DFT results

crystal, symmetry, system, method, remark, result, observed
trigonal YInCu2O4, No. 164, (1+1) SL, PBEsol, -, formation energy per atom -1.81 eV/atom, -
cubic TiNbAl4, No. 216, in the unit cell of LuNbAl4, PBEsol+SOC, -, density of states N(E) averaged over approximately EF ± 0.2 eV 0.538 states/eV per atom, -
monoclinic TaNb2S6H3, No. 8, -, r²SCAN+D3(BJ)+SOC, -, V/N 15.0 Å³/atom, -
cubic iron, No. 225, -, PBEsol, doubtful, V/N 9.9 Å³/atom, volume = 11.58 Å³/atom (diffraction)
TaZn7, Fm-3m, -, HSE06, -, calculated energy band gap 0.00 eV, -
chalcopyrite Ga0.5Al0.5N, -, "(100) biaxial strain, ε = +0.8%", MS-B86bl, -, E(ε) − E(0) 2.206 meV per atom; mean in-plane stress (negative in compression) 1.825 GPa, -
orthorhombic W2MoAl, No. 40, -, r²SCAN+SOC, -, formation energy per atom -0.13 eV/atom, -
orthorhombic YIn2AlN4, No. 25, -, PBEsol, -, formation energy per atom -0.68 eV/atom, -
cubic PtSi2, No. 225, -, r2SCAN, doubtful, average band velocity magnitude at EF 7.812 10⁵ m/s, -
TiCoCu, Cmcm, -, r2SCAN, -, density of states N(E) averaged over approximately EF ± 0.2 eV 0.398 states/eV per atom; G_VRH 65.81 GPa; Young's modulus E in the Hill approximation 176.1 GPa; Poisson's ratio from the Hill-averaged bulk and shear moduli 0.338; polycrystalline longitudinal elastic wave velocity vl 5.934 km s⁻¹; aggregate shear-wave velocity VS 2.937 km s⁻¹, -
CoPt4Ni, P4/mmm, +2.25% uniaxial strain along [100], PBEsol, -, V/N 13.7 Å³/atom, -
full-Heusler MnNi2Sb, -, -, r2SCAN, -, net magnetic moment μ 1.08 μB/atom, saturation moment per atom = 0.88 μB (L2_1)
K3LuV2O8, P-3m1, -, r²SCAN+D3(BJ)-ATM, -, static relative permittivity 12.5, -
hexagonal Sc3RuAl3Sn2, No. 189, -, OFR2, -, density of states N(E) averaged over approximately EF ± 0.2 eV 0.288 states/eV per atom, -
hexagonal NbNi6Si, No. 187, -, vdW-DF-cx, -, density of states N(E) averaged over approximately EF ± 0.2 eV 0.423 states/eV per atom, -
tetragonal Pd7In, No. 139, +3% uniaxial deformation along [100], GFN1-xTB (tight binding), without LO-TO splitting, highest Γ-point phonon frequency 187 1/cm, -
tetragonal CdSiN2, No. 122, "ε_biax = -2.25% in the (001) plane, all other strains zero", PET-OMAD-S (machine-learned potential), -, E(ε) − E(0) 16.17 meV per atom; mean in-plane stress (negative in compression) -10.35 GPa, -
monoclinic Cu2CdSiSe2Te2, No. 5, -, HSE06, -, calculated energy band gap 1.36 eV, -
trigonal Be8SeO7, No. 156, -, HSE06, -, calculated energy band gap 5.77 eV, -
orthorhombic NaSrZnBi, No. 44, -, rVV10, -, calculated energy band gap 0.30 eV, -
cubic Ag2Al, No. 225, -, BLYP, -, density of states N(E) averaged over approximately EF ± 0.2 eV 0.444 states/eV per atom; average band velocity magnitude at EF 10.69 10⁵ m/s, -
orthorhombic tantalum disilicide, No. 63, in the unit cell of HfSi2, HSE06, -, density of states N(E) averaged over approximately EF ± 0.2 eV 0.353 states/eV per atom, -
monoclinic NaGaBr3, No. 12, -, PBEsol, -, electron effective mass m* 1.14 m₀, -
orthorhombic calcium peroxide, No. 33, "(001) biaxial strain, ε = -2%", PET-OMat-S+D3(BJ) (machine-learned potential), -, E(ε) − E(0) 5.424 meV per atom; mean in-plane stress (negative in compression) -3.541 GPa, -
trigonal Sr2CdO3, No. 164, -, LDA, doubtful: it includes the strain energy of another functional's geometry, formation energy per atom -2.44 eV/atom, -
orthorhombic TaMo3Ru4Au4, No. 44, -, r²SCAN+SOC, -, density of states N(E) averaged over approximately EF ± 0.4 eV 0.665 states/eV per atom, -
Na3As-type lithium phosphide, -, -, HSE06, -, calculated energy band gap 1.29 eV, -
trigonal Al2CF2, No. 164, -, PBEsol, -, formation energy per atom -1.72 eV/atom, -
Cu2CdSiSSe3, Cm, +0.8% uniaxial strain along [100], PBE0, -, calculated energy band gap 2.34 eV, -
cubic LiZrPtGa, No. 216, -, PET-MAD-S 1.6 (machine-learned potential), -, formation energy per atom -0.86 eV/atom, -
tetragonal CrWSb4, No. 97, -, SCAN, -, net magnetic moment μ 0.53 μB/atom, -
trigonal Si3C, No. 164, +3% uniaxial deformation along [11-20], PBEsol, -, minimum optical phonon frequency ω_min at the Γ point (imaginary modes negative) 86.82 1/cm, -